Simulation summary

Crystal	Space group	System	Method	Remark	Result	experimental value
ZnCo2S4	Fd-3m	+2.4% biaxial strain in the (110) plane	DFT (PBEsol)	-	mass density 4.714 g cm⁻³; mean distance to the closest neighbouring atom 2.258 Å; shortest S–X distance (X in the first shell) 2.238 Å; maximum first-shell bond length around sulfur 2.356 Å; perpendicular strain ε⊥ along the (110) normal -1.851 %	-
cubic Pb4C3Ge	#215	+0.75% [110] uniaxial strain	DFT (PBE)	-	mass density 8.694 g cm⁻³; mean distance to the closest neighbouring atom 2.414 Å; shortest Ge–X distance (X in the first shell) 2.615 Å; maximum first-shell bond length around germanium 2.618 Å; average strain perpendicular to the loading direction -0.200 %	-
tetragonal CoVB2	#119	-	DFT (PBEsol)	-	mass density 6.633 g cm⁻³; mean distance to the closest neighbouring atom 1.958 Å; cell length a 2.956 Å; c-axis length 15.07 Å; average nearest-neighbor distance at the 7-coordinate V site 2.236 Å	-
SrNbO3	P4/mbm	-	DFT-LDA	-	mass density 6.024 g cm⁻³; mean distance to the closest neighbouring atom 2.128 Å; cell length a 5.605 Å; c-axis length 4.011 Å; average nearest-neighbor distance at the 6-coordinate Nb site 2.003 Å	-
tetragonal Zn4PbS5	#119	-	DFT (PBE)	-	mass density 4.591 g cm⁻³; mean distance to the closest neighbouring atom 2.417 Å; cell length a 3.941 Å; c-axis length 29.29 Å; average nearest-neighbor distance at the 4-coordinate Pb site 2.835 Å	-
cubic CaC6	#221	-	DFT (r2SCAN)	-	mass density 2.962 g cm⁻³; mean distance to the closest neighbouring atom 1.531 Å; cell length a 3.976 Å; average nearest-neighbor distance at the 5-coordinate C site 1.772 Å	-
trigonal MoHfSnSe6	#156	-	rev-vdW-DF2	-	mass density 6.760 g cm⁻³; mean distance to the closest neighbouring atom 2.653 Å; cell length a 3.664 Å; c-axis length 18.32 Å; average nearest-neighbor distance at the 6-coordinate Hf site 2.661 Å	-
orthorhombic MnMoO4	#65	-	DFT (PBEsol)	-	mass density 5.965 g cm⁻³; mean distance to the closest neighbouring atom 1.905 Å; cell length a 6.424 Å; b 6.611 Å; c-axis length 2.817 Å; average nearest-neighbor distance at the 6-coordinate Mo site 1.972 Å	MnMoO4 (C2/m): density = 4.05 g/cm³
tetragonal ZrSc2BaO6	#123	-	DFT (r2SCAN)	-	mass density 5.303 g cm⁻³; mean distance to the closest neighbouring atom 2.146 Å; cell length a 3.987 Å; c-axis length 8.165 Å; average nearest-neighbor distance at the 6-coordinate Sc site 2.030 Å	-
hexagonal Zn2CdSe3	#186	-	DFT (PBEsol)	-	mass density 5.491 g cm⁻³; mean distance to the closest neighbouring atom 2.470 Å; cell length a 4.070 Å; c-axis length 20.24 Å; average nearest-neighbor distance at the 4-coordinate Se site 2.508 Å	-
cubic SiTi	#225	-0.5% (001) biaxial strain	DFT (PBE)	-	mass density 3.844 g cm⁻³; mean distance to the closest neighbouring atom 2.535 Å; shortest Si–X distance (X in the first shell) 2.535 Å; maximum first-shell bond length around silicon 2.553 Å; perpendicular strain ε⊥ along the (001) normal 0.177 %	unstrained SiTi (orthorhombic, Pnma): density = 4.34 g/cm³ (printed as specific gravity)
rhombohedral ZnCaPI	#160	-	DFT (PBE)	-	mass density 3.842 g cm⁻³; mean distance to the closest neighbouring atom 2.725 Å; cell length a 4.094 Å; average nearest-neighbor distance at the 3-coordinate Zn site 2.399 Å	-
trigonal titanium orthosilicate	#164	-	DFT (PBE)	-	mass density 1.865 g cm⁻³; mean distance to the closest neighbouring atom 1.703 Å; cell length a 5.487 Å; c-axis length 9.559 Å; average nearest-neighbor distance at the 4-coordinate Ti site 1.794 Å	-
tetragonal MnAl	#123	-	DFT (PBEsol)	not the ground state	mass density 5.474 g cm⁻³; mean distance to the closest neighbouring atom 2.538 Å; cell length a 2.788 Å; c-axis length 3.196 Å; average nearest-neighbor distance at the 12-coordinate Al site 2.621 Å	a = 2.77, c = 3.54 Å (τ, tetragonally distorted CsCl type); MnAl (τ (L1_0), P4/mmm): density = 5.2 g/cm³
rhombohedral GaIn2As2P5	#160	-	DFT (r2SCAN)	-	mass density 4.318 g cm⁻³; mean distance to the closest neighbouring atom 2.413 Å; cell length a 4.271 Å; c-axis length 44.12 Å; average nearest-neighbor distance at the 4-coordinate As site 2.438 Å	-
monoclinic Nb2Se5	#10	-	DFT (PBEsol)	-	mass density 5.019 g cm⁻³; mean distance to the closest neighbouring atom 2.493 Å; cell length a 5.099 Å; b 4.970 Å; c-axis length 7.995 Å; angle β between the conventional lattice vectors a and c 108.5 °	-
Zr3SiO8	Pmmm	-	DFT (r2SCAN)	-	mass density 5.795 g cm⁻³; mean distance to the closest neighbouring atom 2.050 Å; cell length a 3.642 Å; b 4.970 Å; c-axis length 6.805 Å; average nearest-neighbor distance at the 8-coordinate Si site 2.037 Å	-
monoclinic Mo4S5Se3	#6	Pm ordered phase, 35% dissimilar pairs	PBE+D3(BJ)	-	mass density 5.957 g cm⁻³; mean distance to the closest neighbouring atom 2.431 Å; cell length a 5.530 Å; b 3.194 Å; c-axis length 12.33 Å; angle β between the conventional lattice vectors a and c 90.01 °	-
tetragonal V2YLaO6	#123	-	DFT (PBE)	-	mass density 6.119 g cm⁻³; mean distance to the closest neighbouring atom 2.089 Å; cell length a 5.474 Å; c-axis length 3.855 Å; average nearest-neighbor distance at the 6-coordinate V site 1.933 Å	-
GeO2	Ima2	-	DFT (PBEsol)	-	mass density 3.017 g cm⁻³; mean distance to the closest neighbouring atom 1.745 Å; cell length a 10.92 Å; b 8.301 Å; c-axis length 5.080 Å; average nearest-neighbor distance at the 4-coordinate Ge site 1.752 Å	GeO2 (tetragonal, P42/mnm): density = 6.24 g/cm³
LuSc3AlN5	R3m	-	DFT (PBE)	-	mass density 5.977 g cm⁻³; mean distance to the closest neighbouring atom 2.230 Å; cell length a 3.180 Å; average nearest-neighbor distance at the 6-coordinate Lu site 2.309 Å	-
orthorhombic TiSi2O6	#21	-	DFT (r2SCAN)	-	mass density 2.371 g cm⁻³; mean distance to the closest neighbouring atom 1.635 Å; cell length a 5.132 Å; b 9.406 Å; c-axis length 5.805 Å; average nearest-neighbor distance at the 4-coordinate Ti site 1.802 Å	-
L12 Ag3Mg	-	+0.5% (001) biaxial strain	DFT (PBEsol)	-	mass density 8.474 g cm⁻³; mean distance to the closest neighbouring atom 2.884 Å; shortest Mg–X distance (X in the first shell) 2.884 Å; maximum first-shell bond length around magnesium 2.899 Å; perpendicular strain ε⊥ along the (001) normal -0.560 %	-
cubic boron nitride	#216	-	DFT (r2SCAN)	-	mass density 3.505 g cm⁻³; mean distance to the closest neighbouring atom 1.563 Å; cell length a 3.610 Å; average nearest-neighbor distance at the 4-coordinate N site 1.563 Å	density = 3.487 g/cm³ (c-BN, 298 K), a = 3.616 Å (zincblende, X-ray powder diffraction)